DFT results

Compound & Space group & Case & Method & Result & experiment \\
\hline
NbSeSCl2 & P-1 & - & r2SCAN+rVV10 & net magnetic moment μ 0.00 Bohr magnetons per atom & - \\
Sr4SiP4 & P-43n & temperature: 300, mass of: Sr, mass: 137.3 & Boltzmann equation in r2SCAN+rVV10, with Sr's mass set to 137.3 & Tr(κ_ph)/3 at T = 300 K from the phonon Boltzmann equation at the r2SCAN level, with one atomic species assigned a different mass 4.43 W/(m·K); largest principal value of the r2SCAN BTE lattice thermal conductivity tensor at 300 K with the mass of one element artificially altered 4.43 W/(m·K); lowest directional κ_L at 300 K (r2SCAN, phonon BTE, mass of one element altered) 4.43 W/(m·K); lattice thermal conductivity anisotropy κ_max/κ_min at 300 K with one element's mass changed (BTE, r2SCAN) 1.00; isotopically pure average lattice thermal conductivity at 300 K (r2SCAN, BTE, one element's mass changed) 4.44 W/(m·K); r²SCAN BTE mode-averaged phonon linewidth normalized by frequency at 300 K with mass substitution on one element 2.11 % & - \\
C2 Mg1 Mn1 O6 & #148 & - & r2SCAN+U & ΔH_f -2.08 eV per atom & - \\
Al2 S2 Se1 & #109 & - & r²SCAN & net magnetic moment μ 0.00 Bohr magnetons per atom & - \\
TlPb4Se5 & I4/m & start: r²SCAN & G₀W₀@r2SCAN & hot-hole lifetime at 2 eV (G0W0) 3.7 fs; inelastic mean free path (IMFP) of 2 eV holes from G₀W₀ 2.3 nm; mean free path for inelastic scattering of 5 eV electrons at the G0W0 level 1.99 nm & - \\
F6 Mg1 Ni1 & #225 & - & r²SCAN & atomic volume 13.1 Å³/atom & - \\
chalcopyrite CuGaS2 & #122 & - & phonons at Γ and the response to a field (r2SCAN) & static permittivity entered in the AMSET transport calculation 9.7; effective polar phonon frequency in energy units 41 meV & - \\
hexagonal MnPtGa & P63/mmc & - & r²SCAN & atomic volume 15.1 Å³/atom & volume = 15.08 Å³/atom (diffraction) \\
MnPd4 & Cmmm & (151) surface & r²SCAN & E_surf 1.52 J/m² & - \\
Am1 O6 Sr2 Ti1 & #123 & - & r²SCAN & ρ_calc 6.61 g/cm^3; E_hull (compound itself excluded from the hull) 142 meV per atom; energy of cohesion 5.89 eV per atom & - \\
Ge4 Lu1 Zr1 & #38 & - & Eliashberg theory (on r2SCAN's linear response, with PBEsol's spin-orbit correction) & Sommerfeld coefficient γ (r2SCAN, SOC-corrected where applicable) 5.02 mJ/(mol K²); anisotropic Eliashberg Tc with the r2SCAN functional (incl. SOC correction, if any) 0.1 K; dimensionless e-ph coupling constant 0.36; T_c (isotropic Migdal–Eliashberg) 0.1 K; intrinsic London penetration depth from r²SCAN, with any correction for spin-orbit coupling 55 nm; ξ_clean (r²SCAN, incl. spin-orbit coupling correction, if any) 6049 nm & - \\
O12 Sn1 V4 & #5 & - & r2SCAN+rVV10 & atomic volume 14.4 Å³/atom & - \\